DFT results

We ran PET-OMAD-S+D3(BJ) (machine-learned potential) on Ba2ZrPbO6 (space group P4/mmm) (-3% uniaxial strain along [001]) and found that its energy relative to the unstrained cell is 11.35 meV/atom and its uniaxial stress, positive in tension is -8.491 GPa. We ran PET-OMAD-S (machine-learned potential) on rhombohedral NbTaAl10 intermetallic (space group R-3) and found that its lowest optical phonon at the zone centre (negative if imaginary) is 135.1 cm⁻¹. When RbIF2 (space group R-3m) is calculated with PBE+D3(BJ), the volume is 25 Å³ per atom. We ran Tersoff (force field) on trigonal SiGe (space group P-3m1) ((11-20) plane strained biaxially by +1.6%) and found that its energy relative to the unstrained cell is 6.032 meV/atom and its mean in-plane stress, positive in tension is 2.772 GPa. We ran PBEsol on rhombohedral cobalt nickel silicide CoNiSi4 (space group R-3m) (uniaxial [0001] strain of +1.5%, laterally clamped) and found that its density of states within about 0.2 eV of the Fermi level is 0.185 states/eV per atom, its energy relative to the unstrained cell is 2.865 meV/atom and its uniaxial stress, positive in tension is 4.861 GPa. When cubic manganese silicide MnSi (space group P213) (keeping the MnGe lattice) is calculated with PBEsol, the mean distance to the nearest neighbour is 2.342 Å and the mean distance from the Si site to its 13 nearest neighbours is 2.692 Å. We ran PBEsol on rhombohedral aluminum oxide Al2O3 (space group R3m) (ε_[0001] = -2.4%, uniaxial) and found that its volume is 9 Å³ per atom. In experiments on unstrained Al2O3 (R-3c), the volume is 8.49 Å³/atom (diffraction). When orthorhombic CaCdAsBr (space group Pmm2) is calculated with PET-OMAD-S (machine-learned potential), the formation energy is -0.9 eV per atom.